Simulation summary

* ordered Sc2Se1.5Te1.5, neutral Se antisite on the Te site (Se_Te) (3-fold site) in a sheet, 20-atom simulation cell: HSE06 ionization potential 6.12 eV
* diamond-cubic Ge (space group Fd-3m), (111) surface, 9.9 Å film, hydrogen-capped: LDA electron affinity 3.38 eV
* WS2, 2D slab: GFN1-xTB (tight binding) highest zone-centre vibration of the computed cell 450.0 cm⁻¹
* 2H-SnS2, 2D slab, 3 layers thick: r2SCAN+D3(BJ) ionization potential 6.99 eV [measured: SnS2 (P-3m1): ionisation energy 6.44 eV (single crystal, 300 K, slight surface contamination, possible band bending, XPS)]
* Ac (space group Fm-3m), Cs substituting for Ac, 3.7% Cs: LDA (remark: doubtful) density of states within about 0.4 eV of the Fermi level 1.559 states/eV per atom
* Sr2Pb3 (space group P4/mbm), (100) surface, 12.6 Å film: PBE mean distance to the nearest neighbour 3.272 Å, distance between the film's outermost nuclei 11.05 Å, shortest distance between two atoms 3.114 Å
* L10 PdPt (space group P4/mmm, tetragonal): PET-OMat-S (machine-learned potential) energy of mixing from Pt and Pd in the Fm-3m structure -47.22 meV/atom
* Ga3AlN4 (space group P3m1), neutral Al interstitial, 32-atom cell: PBEsol (remark: doubtful) net spin moment of the cell 0.072 μB, largest spin moment on one atom 0.002 μB
* SnCuO2 (space group Pm, monoclinic), neutral O-site vacancy (V_O) (site 1 of 6), 24-atom simulation cell: PBE mean outward shift of the defect site's first shell of neighbours 0.110 Å, largest shift of a host atom 0.234 Å
* ordered Na0.75Li0.25NbO3 (space group R3, rhombohedral): PBEsol calculated band gap 2.91 eV
* beta-NaFeO2-type MgSiN2, Zn incorporated on the Mg sublattice (Zn_Mg), 1/8 substitution: HSE06@PBE calculated widest gap near the Fermi level 5.166 eV, calculated gap between filled and empty levels 5.166 eV [measured: undoped MgSiN2 (wurtzite-type superstructure, orthorhombic, Pna21): band gap 5.6 eV (powder, X-ray absorption and emission spectroscopy)]
* Cu2ScGaO4 (space group P-3m1, trigonal), Ti incorporated on the Ga sublattice (Ti_Ga), 1/4 substitution: PBE lattice constant a 3.159 Å, lattice constant c 11.50 Å, mean distance from the doped site to its 6 nearest neighbours 2.079 Å, change in volume per atom 1.014 %
* TaNbSi, (11-20)-oriented film, roughly 8 Å in thickness, outermost Si sites occupied by C: PBE density of states within about 0.2 eV of the Fermi level 0.832 states/eV per atom
* D023 ZrAl3 (space group I4/mmm), (100) surface, 10.0 Å film: LDA (remark: doubtful: it includes the strain energy of another functional's geometry) surface energy 1.94 J/m²
* TiTaCN (space group R3m, rhombohedral), neutral N-site vacancy (V_N), 28-site supercell, all Δμ = 0 relative to the elemental phases: PET-OMAD-S (machine-learned potential) formation energy 2.33 eV
* CaAl2Ge2 (space group P-3m1), (11-20) surface, 8.4 Å film: PBE surface energy 0.76 J/m²
* ordered BiSbSe0.5S0.5Te2 (space group Cm, monoclinic): optB88-vdW (remark: doubtful: it includes the strain energy of another functional's geometry) formation energy -0.21 eV per atom
* B20 CoSi, Ge incorporated on the Si sublattice (Ge_Si), 1/16 substitution: r2SCAN lattice constant a 4.396 Å, mean distance from the doped site to its 13 nearest neighbours 2.549 Å, change in volume per atom 0.816 %
* CsCuO (space group Cmcm, orthorhombic), F incorporated on the O sublattice (F_O), 12.5% F-doped: PBE net spin moment of the cell 1 μB, largest spin moment on one atom 0.337 μB
* MnCoF4 (space group Cmmm, orthorhombic), (100)-oriented surface, 6.7 Å thick layer: r2SCAN (remark: not the ground state) electron affinity 5.09 eV
* Ni3Al5 (space group P4/mmm), neutral Ni vacancy (site 3 of 3), 32-atom cell: PBEsol mean outward shift of the defect site's first shell of neighbours -0.027 Å, largest shift of a host atom 0.223 Å
* CoWP (space group Pnma, orthorhombic): PBEsol formation energy -0.56 eV per atom
* PtNiGeSi (space group Pmn2_1, orthorhombic): PBEsol volume 14.1 Å³ per atom
* SnGeO4 (space group Pmn21): r2SCAN (remark: doubtful: it includes the strain energy of another functional's geometry) formation energy -1.82 eV per atom
* AlBN2, C incorporated on the N sublattice (C_N) (next to 2 B) in a sheet, 1/16 substitution: optB88-vdW ionization potential 5.38 eV
* Mg2ZnO3 (space group Cc, monoclinic), neutral Zn-site vacancy (V_Zn), 36-atom simulation cell: PBEsol net spin moment of the cell 2 μB, largest spin moment on one atom 0.355 μB
* PdTeSe (space group P3m1, trigonal), neutral Pd-site vacancy (V_Pd), 27-atom simulation cell: WC density of states within about 0.4 eV of the Fermi level 0.442 states/eV per atom
* ZrOSe (space group P2_13, cubic): HSE03 calculated band gap 2.72 eV
* ordered In0.5Al0.5As0.25Sb0.75 (space group Pm, monoclinic), neutral Al-site vacancy (V_Al) (site 1 of 4), 32-site supercell, all Δμ = 0 relative to the elemental phases: r2SCAN (remark: doubtful) formation energy 2.64 eV
* ordered In0.8Al0.2P0.4As0.6 (space group I-4m2, tetragonal): PET-MAD-S 1.6 (machine-learned potential) lowest optical phonon at the zone centre (negative if imaginary) 46.75 cm⁻¹
* SnHfO3 (space group R-3, rhombohedral): r2SCAN calculated band gap 2.47 eV
* Ga3PAs2 (space group Imm2, orthorhombic), (010)-oriented surface, 6.0 Å thick layer: HSE06@PBE calculated band gap 1.05 eV